DFT results

We ran DFT-PBEsol on Cu4In3AlO8 (space group C2/m) (+1.5% biaxial strain in the (001) plane) and found that its lattice constant a is 11.78 Å, its b lattice parameter is 3.228 Å, its length of lattice vector c is 11.06 Å, its density is 6.046 g/cm³, its average nearest-neighbor distance is 1.913 Å and its smallest first-neighbour distance of copper is 1.825 Å. We ran DFT-PBE on Mo4BCP2 (space group P-3m1) and found that its lattice constant a is 3.203 Å, its length of lattice vector c is 11.54 Å, its density is 7.586 g/cm³ and its average nearest-neighbor distance is 2.265 Å. We ran DFT-PBEsol on BaCaW₂O₈ (space group #82) and found that its lattice constant a is 5.445 Å, its length of lattice vector c is 11.91 Å, its density is 6.330 g/cm³, its average nearest-neighbor distance is 1.918 Å and its longest W bond length in the first coordination shell is 1.789 Å. When NbP (space group I41md) (+2% biaxial strain in the (001) plane) is calculated with DFT-PBEsol, the lattice constant a is 3.385 Å, the length of lattice vector c is 11.09 Å, the density is 6.474 g/cm³, the average nearest-neighbor distance is 2.529 Å, the smallest first-neighbour distance of niobium is 2.529 Å and the longest Nb bond length in the first coordination shell is 2.555 Å. In the lab, unstrained NbP (NbP type, room-temperature phase, I41md) shows a = 3.325, c = 11.38 Å. In the lab, unstrained NbP (tetragonal, I41md) shows a density of 6.5 g/cm³ (298 K). We ran DFT-PBEsol on SrPbTi2O6 (space group I4mm) and found that its lattice constant a is 5.504 Å, its length of lattice vector c is 7.984 Å, its density is 6.681 g/cm³, its average nearest-neighbor distance is 2.032 Å and its smallest first-neighbour distance of titanium is 1.822 Å. We ran DFT-PBEsol on Fe₃CoB₄ (space group #6) (-2.4% uniaxial strain along [010]) and found that its lattice constant a is 3.954 Å, its b lattice parameter is 2.892 Å, its length of lattice vector c is 5.345 Å, its density is 7.327 g/cm³, its average nearest-neighbor distance is 1.938 Å and its smallest first-neighbour distance of boron is 1.777 Å. We ran DFT (LDA) on K₄CdP₂ (space group #166) (+3% uniaxial strain along [0001]) and found that its lattice constant a is 5.480 Å, its length of lattice vector c is 27.27 Å, its density is 2.323 g/cm³, its average nearest-neighbor distance is 2.884 Å, its smallest first-neighbour distance of phosphorus is 2.388 Å and its longest P bond length in the first coordination shell is 2.388 Å. In experiments on unstrained K4CdP2 (R-3m), a = 5.681 Å (single crystal, single-crystal X-ray diffraction). We ran DFT-PBEsol on Co₅Ge₂Si₃ (space group #123) (+0.75% biaxial strain in the (001) plane) and found that its lattice constant a is 2.770 Å, its length of lattice vector c is 14.47 Å, its density is 7.841 g/cm³, its average nearest-neighbor distance is 2.400 Å, its smallest first-neighbour distance of silicon is 2.347 Å and its longest Si bond length in the first coordination shell is 2.408 Å. We ran PBE+D3(BJ) on AlB₃N₃P (space group #25) and found that its lattice constant a is 2.793 Å, its b lattice parameter is 6.337 Å, its length of lattice vector c is 5.026 Å, its density is 2.471 g/cm³ and its average nearest-neighbor distance is 1.545 Å. We ran DFT-PBEsol on In₅Sb₄Bi (space group #160) (+1.6% biaxial strain in the (0001) plane) and found that its lattice constant a is 4.718 Å, its length of lattice vector c is 56.16 Å, its density is 5.845 g/cm³, its average nearest-neighbor distance is 2.840 Å, its smallest first-neighbour distance of indium is 2.829 Å and its longest In bond length in the first coordination shell is 2.903 Å. We ran DFT-r2SCAN on IrRh (space group #47) (-0.5% uniaxial strain along [001]) and found that its lattice constant a is 2.709 Å, its b lattice parameter is 3.838 Å, its length of lattice vector c is 8.075 Å, its density is 17.51 g/cm³, its average nearest-neighbor distance is 2.685 Å and its smallest first-neighbour distance of rhodium is 2.682 Å. We ran DFT-r2SCAN on CaAl2HfO6 (space group R32) (at 2.5 GPa) and found that its lattice constant a is 5.178 Å, its length of lattice vector c is 12.45 Å, its density is 6.350 g/cm³, its average nearest-neighbor distance is 1.922 Å, its smallest first-neighbour distance of oxygen is 1.841 Å and its longest O bond length in the first coordination shell is 2.030 Å. We ran DFT-PBEsol on Fe₂PtNi (space group #47) (+2% biaxial strain in the (001) plane) and found that its lattice constant a is 2.667 Å, its b lattice parameter is 3.685 Å, its length of lattice vector c is 5.092 Å, its density is 12.13 g/cm³, its average nearest-neighbor distance is 2.477 Å and its smallest first-neighbour distance of platinum is 2.546 Å. We ran DFT-PBEsol on tetragonal gamma-lithium aluminate and found that its lattice constant a is 5.171 Å, its length of lattice vector c is 6.258 Å, its density is 2.617 g/cm³ and its average nearest-neighbor distance is 1.806 Å. As measured, it has a = 5.171, c = 6.284 Å (γ) and a density of 2.55 g/cm³ (γ). We ran DFT (LDA) on 2H-copper gallium oxide (space group #194) (-1% biaxial strain in the (11-20) plane) and found that its lattice constant a is 2.927 Å, its length of lattice vector c is 11.21 Å, its density is 6.543 g/cm³, its average nearest-neighbor distance is 1.845 Å, its smallest first-neighbour distance of gallium is 1.955 Å and its longest Ga bond length in the first coordination shell is 1.972 Å. As measured, unstrained CuGaO2 (R-3m) has a density of 6.034 g/cm³ (X-ray). We ran PBE+D3(BJ) on W₂S₃Se (space group #25) (-1% uniaxial strain along [001]) and found that its lattice constant a is 3.191 Å, its b lattice parameter is 12.36 Å, its length of lattice vector c is 5.457 Å, its density is 8.377 g/cm³, its average nearest-neighbor distance is 2.422 Å and its smallest first-neighbour distance of selenium is 2.521 Å. We ran DFT-PBEsol on ZrMoO5 (space group I4mm) (at 4 GPa) and found that its lattice constant a is 5.239 Å, its length of lattice vector c is 9.458 Å, its density is 3.418 g/cm³, its average nearest-neighbor distance is 1.837 Å, its smallest first-neighbour distance of oxygen is 1.777 Å and its longest O bond length in the first coordination shell is 1.999 Å. When In₂Cu (space group #225) (at 20 GPa, started as Fm-3m) is calculated with DFT-PBEsol, the lattice constant a is 5.894 Å, the density is 9.509 g/cm³, the average nearest-neighbor distance is 2.552 Å and the shortest Cu–X distance (X any atom) is 2.552 Å. We ran DFT-PBE on AlB2-type chromium diboride (at 4 GPa) and found that its lattice constant a is 2.946 Å, its length of lattice vector c is 3.010 Å, its density is 5.402 g/cm³, its average nearest-neighbor distance is 1.891 Å, its smallest first-neighbour distance of chromium is 2.271 Å and its longest Cr bond length in the first coordination shell is 2.271 Å. When CrB2 (P6/mmm) at ambient pressure is measured, the density is 5.22 g/cm³ (pycnometry). When CrB2 (θ, AlB2 type, P6/mmm) at ambient pressure is measured, a = 2.969, c = 3.066 Å. When příbramite (CuSbSe2) (space group Pnma) (+1.5% biaxial strain in the (001) plane) is calculated with DFT-r2SCAN, the lattice constant a is 6.488 Å, the b lattice parameter is 4.053 Å, the length of lattice vector c is 14.84 Å, the density is 5.841 g/cm³, the average nearest-neighbor distance is 2.462 Å and the smallest first-neighbour distance of copper is 2.409 Å. When gamma-InSe (space group R3m) (+0.5% biaxial strain in the (0001) plane) is calculated with PBE+D3(BJ), the lattice constant a is 4.059 Å, the length of lattice vector c is 24.82 Å, the density is 5.454 g/cm³, the average nearest-neighbor distance is 2.667 Å, the smallest first-neighbour distance of indium is 2.666 Å and the longest In bond length in the first coordination shell is 2.795 Å. Experiment gives unstrained InSe (rhombohedral, R3m) a = 4 Å (X-ray diffraction) and a density of 5.53 g/cm³. We ran DFT-PBEsol on W2MoSi6 (space group C2/m) (+0.5% biaxial strain in the (001) plane) and found that its lattice constant a is 12.03 Å, its b lattice parameter is 4.552 Å, its length of lattice vector c is 4.515 Å, its density is 8.644 g/cm³, its average nearest-neighbor distance is 2.593 Å and its smallest first-neighbour distance of tungsten is 2.604 Å. We ran DFT-PBE on Fe₂Pt₃Ni₃ (space group #12) and found that its lattice constant a is 17.40 Å, its b lattice parameter is 2.696 Å, its length of lattice vector c is 4.502 Å, its density is 13.78 g/cm³, its average nearest-neighbor distance is 2.572 Å and its conventional-cell β is 95.12 degrees. We ran DFT-PBEsol on HfZr4O10 (space group I4/m) and found that its lattice constant a is 7.997 Å, its length of lattice vector c is 5.058 Å, its density is 7.222 g/cm³, its average nearest-neighbor distance is 2.183 Å, its smallest first-neighbour distance of oxygen is 2.178 Å and its longest O bond length in the first coordination shell is 2.195 Å. When Co₇Cu (space group #12) (-0.5% uniaxial strain along [001]) is calculated with DFT-PBEsol, the lattice constant a is 7.776 Å, the b lattice parameter is 3.504 Å, the length of lattice vector c is 6.944 Å, the density is 9.332 g/cm³, the average nearest-neighbor distance is 2.434 Å and the smallest first-neighbour distance of copper is 2.464 Å. When Ni₃Fe (space group #166) (at 9 GPa) is calculated with DFT-PBEsol, the lattice constant a is 2.426 Å, the length of lattice vector c is 23.90 Å, the density is 9.490 g/cm³, the average nearest-neighbor distance is 2.426 Å, the smallest first-neighbour distance of iron is 2.426 Å and the longest Fe bond length in the first coordination shell is 2.433 Å. We ran DFT-PBEsol on SrZrNi₄P₄ (space group #12) (at 3 GPa) and found that its lattice constant a is 10.03 Å, its b lattice parameter is 3.786 Å, its length of lattice vector c is 7.625 Å, its density is 6.658 g/cm³, its average nearest-neighbor distance is 2.335 Å and its smallest first-neighbour distance of nickel is 2.181 Å. We ran DFT-PBEsol on Pd₃Ni₅ (space group #6) (-2.4% biaxial strain in the (001) plane) and found that its lattice constant a is 4.373 Å, its b lattice parameter is 2.552 Å, its length of lattice vector c is 8.518 Å, its density is 10.70 g/cm³, its average nearest-neighbor distance is 2.472 Å and its smallest first-neighbour distance of palladium is 2.523 Å. We ran PBE+D3(BJ) on Sb2STe2 (space group R3m) (+0.75% biaxial strain in the (0001) plane) and found that its lattice constant a is 4.176 Å, its length of lattice vector c is 28.43 Å, its density is 6.158 g/cm³, its average nearest-neighbor distance is 2.906 Å, its smallest first-neighbour distance of antimony is 2.740 Å and its longest Sb bond length in the first coordination shell is 3.192 Å. When YScAlN₃ (space group #44) (-3% biaxial strain in the (010) plane) is calculated with DFT-PBEsol, the lattice constant a is 3.048 Å, the b lattice parameter is 4.733 Å, the length of lattice vector c is 9.158 Å, the density is 5.099 g/cm³, the average nearest-neighbor distance is 2.092 Å and the smallest first-neighbour distance of scandium is 2.095 Å. When SiGeO₄ (space group #216) is calculated with DFT-r2SCAN (remark: doubtful: two programs disagree under PBEsol), the lattice constant a is 7.663 Å. When BiAlO3 (space group R3m) (at 2.5 GPa) is calculated with DFT-PBEsol, the lattice constant a is 5.327 Å, the length of lattice vector c is 6.653 Å, the density is 8.653 g/cm³ and the average nearest-neighbor distance is 1.941 Å. As measured, BiAlO3 (perovskite, R3c) at ambient pressure has a density of 8.201 g/cm³ (from unit-cell volume).